First-principles data

* Ba2 Br8 In3 K1 [P1]: r2SCAN+rVV10 volume 34 Å³/atom
* La4 Re1 Ru1 U1 [Cc]: r2SCAN meta-GGA volume 29 Å³/atom
* Ca1 F4 O1 Ti1 [P2_1/c]: r2SCAN meta-GGA volume 14 Å³/atom
* Ba1 In4 Li1 [Pmma]: r2SCAN meta-GGA volume 28 Å³/atom
* Bi1 N1 O2 Si1 [P4mm]: r2SCAN meta-GGA volume 11 Å³/atom
* Cd2 Se7 Sr5 [C2/m]: r2SCAN+rVV10 volume 28 Å³/atom
* Li2 O4 Si1 Tl2 [P2_1]: r2SCAN meta-GGA volume 16 Å³/atom
* Au2 H6 K1 Na1 [Cmme]: r2SCAN meta-GGA volume 13 Å³/atom
* NaInSe2 [Fdd2]: r2SCAN+rVV10 volume 27 Å³/atom [experimental value: NaInSe2 (R-3m): volume = 23.79 Å³/atom (diffraction)]
* Rb3LuF6 [C2/c]: r2SCAN meta-GGA volume 20 Å³/atom
* Al1 Cd1 Sb1 Te1 [Pca2_1]: r2SCAN meta-GGA volume 32 Å³/atom
* Br1 Cd1 Sb1 Sr1 [P-3m1]: HSE06+D3 volume 31 Å³/atom
* Hg1 I2 O6 [P-3]: r2SCAN+rVV10 volume 14 Å³/atom [experimental value: Hg1 I2 O6 (P21): volume = 15.78 Å³/atom (diffraction)]
* Bi2 Po2 S1 [R-3m]: r2SCAN+rVV10 volume 33 Å³/atom
* RbAlSi2Te6 [P1]: r2SCAN+rVV10 volume 34 Å³/atom
* Br2 Pb2 S1 [R-3m]: r2SCAN+rVV10 volume 31 Å³/atom